Computed values

Task: estimate the DFT (r2SCAN) result for Ti3Mn2Sb3O in P63/mcm.
Answer: volume 16 Å³/atom

Q: What does DFT (r2SCAN) give for AuCu3-type UIn3?
A: The volume is 25 Å³/atom.
In the lab, it shows a volume of 24.35 Å³/atom (diffraction).

Q: What does r2SCAN+rVV10 give for monoclinic ordered PdBr0.4Cl1.6 in Cm, no. 8?
A: The volume is 23 Å³/atom.

Task: estimate the DFT (r2SCAN) result for cubic Li2BeH4 in Fd-3m, no. 227.
Answer: volume 18 Å³/atom
As measured, Li2BeH4 (P21/c) has a volume of 8.76 Å³/atom (293 K, diffraction).

Task: estimate the DFT (PBE) result for orthorhombic LiGaSe2 in Pna21, no. 33.
Answer: volume 24 Å³/atom
In the lab, LiGaSe2 (Pna21) shows a volume of 22.98 Å³/atom (diffraction).

Task: estimate the PBE0 result for Be3H4F2 in P1.
Answer: volume 11 Å³/atom

Q: What does DFT (r2SCAN) give for tetragonal MoCr3Si8 in P4/mmm, no. 123?
A: The volume is 12 Å³/atom.

Task: estimate the DFT (PBEsol) result for cubic Ti3PbH in Pm-3m, no. 221.
Answer: volume 14 Å³/atom

Task: estimate the DFT (r2SCAN) result for Mn2Co2Zn in P41212.
Answer: volume 13 Å³/atom

Q: What does DFT (r2SCAN) give for MgFe2As2 in P2/c?
A: The volume is 18 Å³/atom.

Q: What does r2SCAN+rVV10 give for tetragonal CsBrCl in I4/mmm, no. 139?
A: The volume is 40 Å³/atom.

Q: What does DFT (PBE) give for tetragonal NaReSiN4 in I-4, no. 82?
A: The volume is 16 Å³/atom.

Task: estimate the DFT (r2SCAN) result for trigonal Ca2MnPCl3 in P3m1, no. 156.
Answer: volume 26 Å³/atom

Q: What does DFT (r2SCAN) give for OsBe2B3 in R3m?
A: The volume is 8 Å³/atom.

Task: estimate the r2SCAN+U+rVV10 result for orthorhombic Li2Co(PO4)F in Pnma, no. 62.
Answer: volume 10 Å³/atom
Experiment gives Li2Co(PO4)F (Pnma) a volume of 10.08 Å³/atom (293 K, diffraction).

Task: estimate the optB86b-vdW result for alpha-CsReO4 in I41/amd, no. 141.
Answer: volume 21 Å³/atom

Q: What does r2SCAN+rVV10 give for trigonal InTaS2 in P-3m1, no. 164?
A: The volume is 21 Å³/atom.

Q: What does DFT (r2SCAN) give for cubic YCu3Cr4O12 in Im-3, no. 204?
A: The volume is 10 Å³/atom.

Task: estimate the DFT (PBE) result for orthorhombic Gd2Os2Al in Cmmm, no. 65.
Answer: volume 23 Å³/atom

Task: estimate the r2SCAN+U result for monoclinic Na3VCl6 in P21/c, no. 14.
Answer: volume 23 Å³/atom

Q: What does r2SCAN+rVV10 give for orthorhombic Ba3Zr2O5(O2)2 in Cmc21, no. 36?
A: The volume is 15 Å³/atom.

Q: What does DFT (r2SCAN) give for monoclinic Mn2Rh4Se3S5 in Pm, no. 6?
A: The volume is 18 Å³/atom.

Task: estimate the DFT (r2SCAN) result for YbZn2Al2 in I4/mmm.
Answer: volume 18 Å³/atom

Task: estimate the r2SCAN+rVV10 result for monoclinic Ag2CuSbS3 in Cc, no. 9.
Answer: volume 21 Å³/atom

Task: estimate the r2SCAN+rVV10 result for monoclinic NaH2BCO5 in P21, no. 4.
Answer: volume 9 Å³/atom

Q: What does r2SCAN+D4 give for CNBr3 in Pnma?
A: The volume is 28 Å³/atom.

Q: What does r2SCAN+rVV10 give for hexagonal CaAgAs in P-62m, no. 189?
A: The volume is 21 Å³/atom.
In experiments on CaAgAs (P-62m), the volume is 21.32 Å³/atom (diffraction).

Task: estimate the r2SCANh result for tetragonal Ag2InGaS4 in I-4, no. 82.
Answer: volume 23 Å³/atom

Task: estimate the r2SCAN+U result for monoclinic Fe3SbAs2O12 in P21/c, no. 14.
Answer: volume 10 Å³/atom

Task: estimate the r2SCAN+rVV10 result for tetragonal Tl2PbMgTe4 in I-42m, no. 121.
Answer: volume 33 Å³/atom

Q: What does DFT (r2SCAN) give for hexagonal Au2Ga3 in P63/mmc, no. 194?
A: The volume is 19 Å³/atom.

Q: What does DFT (r2SCAN) give for tetragonal ScRh2Al in P4/mmm, no. 123?
A: The volume is 15 Å³/atom.